First-principles data

LaY in P63/mmc, at 4 GPa by SCAN → DOS within ~0.2 eV of E_F 1.101 states/eV per atom
Cr₂Se₃ in R-3, rhombohedral by r²SCAN → DOS within ~0.2 eV of E_F 0.044 states/eV per atom, maximum site-projected spin moment 2.925 μB; vs experimental value: ordered moment = 2.6 μB (for Cr, 6.5 K, quoted from the magnetic structure study of Adachi et al.)
tetragonal K₂SnBr₆, +2.4% biaxial strain in the (001) plane, other dimensions held by GGA-PBE → E_strain 1.777 meV atom⁻¹, average in-plane stress (tensile positive) 0.349 GPa
PbAl₂TiO₆ in I-42m, tetragonal, at 15 GPa by MACE-MPA-0 (machine-learned potential) → cell volume per atom 9.7 Å³/atom
Mo₂Se₃Te in P3m1, trigonal, -3% biaxial strain in the (0001) plane by GW (G0W0 from PBE) (remark: doubtful) → computed band gap E_g 0.85 eV; vs experimental value: Mo2Se3Te (alloy, P63/mmc): optical gap = 1.42 eV (1 layer, photoluminescence peak)
InGaNSb in Cm, monoclinic, on the lattice of InAlNSb by r²SCAN (remark: doubtful) → DOS within ~0.2 eV of E_F 0.216 states/eV per atom
Cu₄SnP₄ in P-43m, cubic by GGA-PBE → DOS within ~0.2 eV of E_F 0.501 states/eV per atom
NiAsSe in Immm, orthorhombic by GGA-PBE → DOS within ~0.2 eV of E_F 0.406 states/eV per atom
Mn₃Co₆Ga₂Sn in P-3m1, trigonal, -1.2% uniaxial strain along [0001] by GGA-PBEsol → DOS within ~0.4 eV of E_F 0.545 states/eV per atom, maximum site-projected spin moment 2.845 μB, E_strain 1.828 meV atom⁻¹, σ (uniaxial, tension positive) -4.302 GPa
In₂AlGaN₄ in P3m1, trigonal by PBEsol+D3(BJ) → computed band gap E_g 0.62 eV
VFe₃N in P4/mmm, tetragonal by MACE-MPA-0 (machine-learned potential) → Voigt–Reuss–Hill shear modulus 86.86 GPa, E_VRH 227.1 GPa, C11 277.3 GPa, C12 130.3 GPa, C13 131.3 GPa, C33 470.3 GPa
Ga₃Al₃As₂PSb₃ in P31c, trigonal by PET-OMat-S+D3(BJ) (machine-learned potential) → heat of formation -0.20 eV/atom